r²SCAN predicts that potassium hexahydro-closo-hexaborate (K2B6H6) (Fm-3m) has a mean atomic volume of 12.1 A^3/atom. When K2B6H6 (Fm-3m) is measured, the volume is 12.33 Å³/atom (diffraction).

r²SCAN predicts that GeTaN3 (Cc) has a mean atomic volume of 16.2 A^3/atom.

r²SCAN+rVV10 predicts that Mg2CdCl6 (P-31m) has a mean atomic volume of 23.0 A^3/atom.

HSE gives Ba2CaMoO6 (Fm-3m) a mean atomic volume of 14.7 A^3/atom. Experimentally, it has a volume of 14.71 Å³/atom (diffraction).

GGA-PBEsol predicts that YIrH4 (yttrium iridium hydride) (Cmcm) has a mean atomic volume of 9.1 A^3/atom.

r²SCAN gives rhenium trioxide (ReO3) (I4_1/amd) a mean atomic volume of 12.6 A^3/atom. Experiment gives ReO3 (Pm-3m) a volume of 13.02 Å³/atom (diffraction).

vdW-DF-cx predicts that BiBrF2 (Pmmn) has a mean atomic volume of 21.3 A^3/atom.

r²SCAN+rVV10 gives KSbO2 (Pbcm) a mean atomic volume of 19.8 A^3/atom.

r²SCAN gives ScMn2 (Cmcm) a mean atomic volume of 16.7 A^3/atom.

r²SCAN+rVV10 predicts that RbInSb2Te4 (R-3m) has a mean atomic volume of 34.3 A^3/atom.

rev-vdW-DF2 gives Tl2SnO2 (R-3m) a mean atomic volume of 20.7 A^3/atom.

r²SCAN+rVV10 predicts that lithium tetraiodoaluminate (LiAlI4) (Pmn2_1) has a mean atomic volume of 36.1 A^3/atom.